First-principles data

Cu2O3 (copper oxide) (space group Pn-3m, cubic) was studied in LDA, where its mass density equals 6.047 g/cm3, its mean nearest-neighbor separation equals 1.984 Å, its a-axis lattice constant equals 4.581 Å and its average distance from the Cu site to its 6 nearest neighbors equals 1.984 Å.

NiSr2TeO6 (space group I4/m, tetragonal) was studied in HSE06 (remark: not the ground state), where its computed bandgap energy equals 3.26 eV. In the lab, NiSr2TeO6 (C2/m) shows a band gap of 3.97 eV (powder, diffuse reflectance).

Al2InB3N6 (space group Amm2, orthorhombic) was studied in LDA (remark: doubtful: it includes the strain energy of another functional's geometry), where its formation energy from the elements equals -0.84 eV per atom.

intermetallic Fe7Ni (space group Cmmm, orthorhombic) was studied in PBE, where its volume per atom equals 11.4 Å3/atom.

Within PET-OMat-S (machine-learned potential), intermetallic Ir3Co2Al5 (space group C2/m, monoclinic) is found to have a modulus of rigidity (Hill average) of 91.54 GPa, an isotropic Young's modulus in the Voigt–Reuss–Hill (VRH) scheme of 238.9 GPa, a Poisson's ratio ν_H in the Hill approximation of 0.305, a v_L (polycrystal) of 5.544 km/s, a transverse elastic wave velocity in the polycrystal of 2.937 km/s and a Debye temperature Θ_D from the average sound velocity of 415.9 K.

SnCd3Se2Te2 (space group Pmmm, orthorhombic) (in the Pb3SnSe2Te2 lattice) was studied in PBE, where its DOS near E_F (about ±0.2 eV) equals 0.197 states/eV per atom.

Pb2InVO6 (lead indium vanadium oxide) (space group Pmm2, orthorhombic) was studied in LDA, where its volume per atom equals 14.0 Å3/atom.

Within LDA, Ti5MoN6 (titanium molybdenum nitride) (space group C2/m, monoclinic) (uniaxial strain ∥ [001]: -3.6%) is found to have a DOS near E_F (about ±0.4 eV) of 0.439 states/eV per atom.

Within PBE, H4FeO2Cl2 (space group C2/m, monoclinic) is found to have a volume per atom of 13.6 Å3/atom. Experimentally, it has a volume of 12.57 Å³/atom (diffraction).

InGa2PSb2 (space group I-4m2) was studied in PBEsol, where its formation energy from the elements equals -0.10 eV per atom.

Within r2SCAN, VSr2O3F (space group P4/nmm, tetragonal) is found to have a net magnetization of 0.29 μ_B/atom.

Within LDA, VTa2MoSi8 (space group P4/mmm) is found to have a DOS near E_F (about ±0.4 eV) of 0.289 states/eV per atom.